Computed values

We ran RPBE on cubic double perovskite Cs2AgInBr6 and found that its computed band gap is 0.44 eV. Experiment gives it an optical gap of 2.36 eV (powder, diffuse reflectance).
When a two-dimensional (2D) nanosheet of InSbTe3 (space group No. 12) (1-layer) is calculated with SevenNet-0 (machine-learned potential) (remark: doubtful: it includes the strain energy of another functional's geometry), the formation energy is -0.23 eV/atom.